DFT results

r2SCAN meta-GGA predicts that Mo₅Sb₄ in I4/m has a bulk elastic modulus of 120 GPa.
r2SCAN meta-GGA gives Ru2Rh3 in P-3m1 a heat of formation of 0.00 eV/atom.
HSE06 hybrid DFT gives Cs₂AgCl₄ in Cmmm a heat of formation of -1.41 eV/atom.
r2SCAN meta-GGA predicts that BaMg2P2 in I4/mmm has an average volume per atom of 24.1 Å3/atom.
r2SCAN+rVV10 predicts that CaCd₂ZnPo₄ in I-42m has a shear modulus μ of 7.3 GPa and a Young's modulus E of 20.4 GPa.
HSE06 hybrid DFT predicts that Na₂WTcO₆ in C2/m has a computed minimum direct band gap of 1.51 eV and a volumetric mass density of 6.25 g/cm3.
r2SCAN+rVV10 gives NaCa₂SnH in P4/mmm a heat of formation of -0.58 eV/atom.
r2SCAN meta-GGA gives KNb3O8 in Pm-3m a volumetric mass density of 5.79 g/cm3 and an atomisation energy per atom of 5.88 eV/atom.
r2SCAN+U gives Sr3Fe2O4Cl2 in I4/mmm a largest atomic magnetic moment of 3.40 μB, a saturation magnetisation μ_0M_s of 0.00 T and an energetic preference for ferromagnetism over the lowest-lying alternative ordering of -130 meV per magnetic atom. In experiments on it, the ordered moment is 2.82 μB (for Fe).
DFT (PBE) gives FeNi₂Ir in P4/mmm a magnetic moment per atom of 1.18 μB per atom.
r2SCAN meta-GGA gives Ni₃Te₂ in P2₁/m a volumetric mass density of 8.27 g/cm3, an energy relative to competing phases of 13 meV/atom, an atomisation energy per atom of 3.85 eV/atom and a density of states at the Fermi energy of 0.74 per eV per atom.
r2SCAN+U predicts that MnScO4 in I41/amd has a largest atomic magnetic moment of 1.53 μB, a saturation magnetisation μ_0M_s of 0.00 T and an energetic preference for ferromagnetism over the lowest-lying alternative ordering of -7 meV per magnetic atom.